DFT results

According to PBE, a (001) film of MnSe (about 8 Å thick, with Zn for the outermost Mn) has a work function Φ of 4.54 eV.

According to LDA, a (1 1 0) slab of zinc-blende NbN (space group F$\bar{4}$3m, cubic) (16.8 Å film) has an electronic DOS in a window of about ±0.2 eV centered on the Fermi energy of 0.484 states/eV per atom.

At the GFN1-xTB (tight binding) level, rock-salt AlAs (space group Fm-3m) shows an incompressibility of 92 GPa. Measurements on AlAs (zincblende, F-43m) find a bulk modulus of 77 GPa.

At the LDA level, a (1 0 0) slab of FeNiB$_{2}$ (space group Pmn2$_{1}$, orthorhombic) (6.1 Å film) (remark: doubtful) shows a work function Φ of 5.30 eV.

According to vdW-DF-C09, a Zn atom occupying a Li lattice site (Zn$_{\mathrm{Li}}$) in LiBi (space group P4/mmm, tetragonal) (12.5% Zn) (remark: doubtful: differences from other cells or methods may come from unequal k-meshes, smearings or other settings) has an electronic DOS in a window of about ±0.4 eV centered on the Fermi energy of 0.358 states/eV per atom.

According to WC, a (0 0 1) slab of alpha-MoSi$_{2}$ (space group I4/mmm, tetragonal) (11.8 Å film) (remark: doubtful: it includes the strain energy of another functional's geometry) has a surface energy σ of 2.52 J/m2.

According to PBEsol, a (11$\bar{2}$0) slab of Li$_{4}$AuCuSb$_{2}$ (space group R3m, rhombohedral) (4.5 Å film) has a CBM depth below vacuum of 2.98 eV.

At the PET-MAD-S 1.6 (machine-learned potential) level, a (0001) slab of Si$_{3}$As$_{3}$N (space group P6$_{3}$/m, hexagonal) (9.6 Å film) shows a surface energy σ of 0.12 J/m2.

According to PBEsol, a neutral missing Sc atom (V$_{\mathrm{Sc}}$) (site 2 of 3) in Sc$_{3}$In$_{3}$AlN$_{7}$ (space group Cm, monoclinic) (28-atom cell) (remark: doubtful) has a M$_{tot}$ per cell of 0.974 μB.

According to PBE, the (001) surface of TaW2Si6 (space group Fmmm) (13.8 Å film) has an electronic DOS in a window of about ±0.2 eV centered on the Fermi energy of 0.476 states/eV per atom.

According to r2SCAN+rVV10, a 2D form of BiSbSeTe$_{2}$ (space group P2$_{1}$/m, monoclinic) (3 layers) has a CBM depth below vacuum of 4.48 eV.

At the PBEsol+D3(BJ) level, a 2D form of SrSbSe$_{2}$F (space group P4/nmm, tetragonal) (1 layer) shows a CBM depth below vacuum of 4.97 eV.

According to PBE, a (11$\bar{2}$0) slab of PdNi$_{2}$ (space group P$\bar{3}$m1, trigonal) (6.6 Å film) has a magnetic moment of 0.59 Bohr magnetons per atom.

According to PBE+D3(BJ), 1T-TiSe$_{2}$ has a cell volume per atom of 20.5 A^3/atom. As measured, TiSe2 (P-3m1) has a volume of 21.80 Å³/atom (diffraction).

According to PBE, Zr$_{2}$CoP (space group P2$_{1}$/m, monoclinic) has an a of 5.261 angstrom, a b lattice parameter of 3.643 angstrom, a lattice constant c of 7.428 angstrom, a crystallographic density D$_{x}$ of 6.773 g/cm³, an average distance from each atom to its closest neighbor of 2.487 angstrom and a β (conventional cell) of 110.3 °.

According to r2SCAN, Nb$_{6}$BC$_{3}$ (space group Amm2, orthorhombic) has an electronic DOS in a window of about ±0.4 eV centered on the Fermi energy of 0.376 states/eV per atom and an energy relative to the composition-weighted average of Nb$_{3}$B$_{2}$ and Nb$_{3}$C$_{2}$ in their P4/mbm forms of 19.11 meV per atom.